DFT results

Ti6Al3CN2 (No. 12) was studied in r²SCAN, where its lowest zone-center optical phonon frequency (negative if imaginary) equals 189.4 cm⁻¹.
Within PBEsol, Er3InO (No. 221) is found to have an atomic volume of 21.2 A^3/atom.
La3AlO (No. 221) was studied in PBEsol, where its incompressibility equals 74 GPa.
Within GLLB-SC, chalcopyrite Ga0.5Al0.5N ((001) biaxial strain, ε∥ = -2.25%, ε⊥ = 0) is found to have a calculated bandgap of 5.07 eV.
AgPF6 (Fm-3m) was studied in PBEsol, where its E_form equals -2.23 eV atom⁻¹.
Within r2SCAN+D3(BJ)-ATM, LaBi2O4Br (No. 123) is found to have a lowest zone-center optical phonon frequency (negative if imaginary) of 54.30 cm⁻¹, a mean electronic dielectric constant ε∞ of 5.505, a mean long-wavelength refractive index of 2.346 and a double refraction (ne − no) of -0.208.
Cu3AsTe2Se2 (No. 5) (+3% axial strain along [001] at fixed cross-section) was studied in HSEsol+SOC, where its D(E) averaged from about 0.2 eV below to about 0.2 eV above EF equals 0.032 states/eV per atom, its E_strained − E_unstrained equals 5.452 meV per atom and its σ (uniaxial, tension positive) equals 2.475 GPa.
Within HSE06, Ag2CdVTe4 (No. 121) is found to have an E_form of -0.33 eV atom⁻¹.
Within MACE-MPA-0 (machine-learned potential), InGaAs2 (Cm) (on the lattice of InGaSb2) (remark: without LO-TO splitting) is found to have a highest phonon wavenumber at q = 0 (without LO–TO splitting) of 173 cm⁻¹.
Within rVV10, 1T-PtSe2 (No. 164) (under uniaxial strain of +1.5% in the [11-20] direction) is found to have a lowest zone-center optical phonon frequency (negative if imaginary) of 146.3 cm⁻¹.
CaGeSeO6 (No. 149) was studied in r²SCAN, where its static dielectric constant κ equals 9.8.
Within r²SCAN, YTaGe (No. 129) (lattice fixed to that of YZrGe) is found to have a basal-plane ρe-ph at 300 K of 67.78 μΩ-cm, an e-ph resistivity at 300 K (I ∥ c) of 187.6 μΩ-cm, an EPC constant λ of 0.548 and an electron mean free path (EMFP) at 300 K of 2.793 nm.
Within PBEsol, CaScRh2 (No. 123) (remark: without LO-TO splitting) is found to have a highest phonon wavenumber at q = 0 (without LO–TO splitting) of 286 cm⁻¹.
La2Ir2Ni (Immm) was studied in PBEsol, where its intrinsic resistivity at 300 K equals 37.6 μΩ-cm.
InAl3As2Sb2 (No. 160) was studied in DD-r2SCANH, where its calculated bandgap equals 1.27 eV.
Within MACE-MPA-0 (machine-learned potential), BiSb5WO12 (No. 1) is found to have a transverse sound velocity vt of the polycrystalline aggregate of 1.435 km s⁻¹ and a Debye temperature from elastic constants of 183.5 K.
AgBGeO4 (No. 82) was studied in PBEsol+D3(BJ), where its calculated smallest direct gap equals 2.179 eV.
GaAl2P2Sb (No. 119) (under uniaxial strain of -2.4% in the [001] direction) was studied in HSE06, where its calculated smallest direct gap equals 1.704 eV.
Within MACE-MPA-0 (machine-learned potential), Zr2Hf3TiO2 (No. 44) is found to have an E_form of -1.43 eV atom⁻¹.
TaHf4VC3 (No. 156) (lattice fixed to that of TaNb4VC3) was studied in PBEsol, where its mean NN distance equals 2.151 angstrom and its average nearest-neighbor distance at the 3-coordinate Hf site equals 2.206 angstrom.
Within PBEsol, ordered Sn0.5Si0.125Ge0.375 (No. 8) (remark: without LO-TO splitting) is found to have a highest phonon wavenumber at q = 0 (without LO–TO splitting) of 350 cm⁻¹.
NiAs-type SnCu (No. 194) ((10-10) in-plane biaxial strain of -2.4%) was studied in TM, where its atomic volume equals 17.7 A^3/atom. In the lab, unstrained SnCu (P63/mmc) shows a volume of 19.33 Å³/atom (diffraction).
Within HSE06, MnGe (P213) is found to have a magnetization M of 1.89 μB per atom. In experiments on it, the saturation moment per atom is 0.95 μB (B20, in a saturating field, 5 K, approximate; field-induced technical saturation above about 13 T, helimagnet, magnetization curves).
hcp Ga was studied in BEEF-vdW, where its D(E) averaged from about 0.2 eV below to about 0.2 eV above EF equals 0.404 states/eV per atom, its Fermi-surface average of vF equals 14.46 10⁵ m/s, its direction-averaged Drude plasma frequency equals 11.14 eV, its basal-plane Drude plasma energy ħω_p equals 10.89 eV, its unscreened plasma frequency along c equals 11.63 eV and its directionally averaged resistivity–mean free path product equals 6.061 10⁻¹⁶ Ω m².
MgTiZnGa (No. 47) was studied in HSE06, where its D(E) averaged from about 0.2 eV below to about 0.2 eV above EF equals 0.317 states/eV per atom, its Fermi-surface average of vF equals 5.696 10⁵ m/s, its polycrystalline shear modulus in the Voigt-Reuss-Hill approximation equals 63.52 GPa, its aggregate Young's modulus Y (VRH) equals 154.8 GPa, its Poisson's ratio (Hill) equals 0.218 and its polycrystalline longitudinal elastic wave velocity vl equals 5.753 km s⁻¹.
Within rev-vdW-DF2, TiCu2Zn (No. 225) is found to have a D(E) averaged from about 0.2 eV below to about 0.2 eV above EF of 0.428 states/eV per atom and a Fermi-surface average of vF of 4.360 10⁵ m/s.
Within r2SCAN-L, Pb2SnS2Te (No. 164) (remark: doubtful) is found to have an average electron effective mass of 0.14 m_e.
Ti3Zn2NiInAl2 (No. 38) was studied in r²SCAN, where its D(E) averaged from about 0.2 eV below to about 0.2 eV above EF equals 0.643 states/eV per atom.
RbNaZn2P2 (No. 164) was studied in GAM, where its average electron effective mass equals 0.16 m_e.
Within HSE06, ZrVBi (No. 139) (lattice fixed to that of ZrVSb) is found to have a D(E) averaged from about 0.2 eV below to about 0.2 eV above EF of 0.437 states/eV per atom.
Rb2CdCl2Br2 (I4/mmm) was studied in WC, where its calculated smallest direct gap equals 2.958 eV.
B20 RuGe (P213) (+2% uniaxial strain along [111]) was studied in GW (G₀W₀@HSE06) (remark: doubtful), where its calculated bandgap equals 0.51 eV. When unstrained RuGe (B20 cubic, P213) is measured, the band gap is 0.15 eV (ceramic, electrical resistivity).